{"compound": "monoclinic GaAlO3", "system": "uniaxial strain ε = -0.8% along [100]", "method": "DFT-PBEsol", "computed band gap E_g [eV]": 3.35, "observed": "GaAlO3 (alloy, R-3c): band gap = 6.45 eV (film, XPS energy-loss onset)"}
{"compound": "LaScAl2O6", "space_group": "R32", "method": "GW (G0W0 from PBE)", "computed band gap E_g [eV]": 5.98}
{"compound": "ZnCl2", "system": "sheet, +1% biaxial strain in its plane", "method": "r²SCAN+D3(BJ)", "computed band gap E_g [eV]": 5.36}
{"compound": "ordered Co2Ge0.5Si0.5", "space_group": "P-6m2", "system": "at a pressure of 6 GPa", "method": "DFT-PBEsol", "computed band gap E_g [eV]": 0.00}
{"compound": "Re3CuZn4", "space_group": "Im-3m", "method": "DFT (LDA)", "computed band gap E_g [eV]": 0.00}
{"compound": "AlBNP", "space_group": "P3m1", "method": "GW (G0W0 from PBE)", "computed band gap E_g [eV]": 2.12}
{"compound": "ordered GaAs0.25P0.75", "space_group": "P-43m", "method": "DFT (LDA)", "computed band gap E_g [eV]": 1.18, "observed": "GaAs0.25P0.75 (alloy, F-43m): band gap = 2.12 eV (300 K, indirect, single-crystal epitaxial film, optical measurement)"}
{"compound": "Ca2SnTeO6", "space_group": "C2/m", "system": "in the Ca2TiTeO6 lattice", "method": "DFT-PBE", "computed band gap E_g [eV]": 1.56}